Simulation summary

L10 VPt, -2% biaxial strain in the (001) plane by LAK -> V/N 14 Å³/atom [measured: unstrained VPt (P4/mmm): volume 14.08 Å³/atom (diffraction)]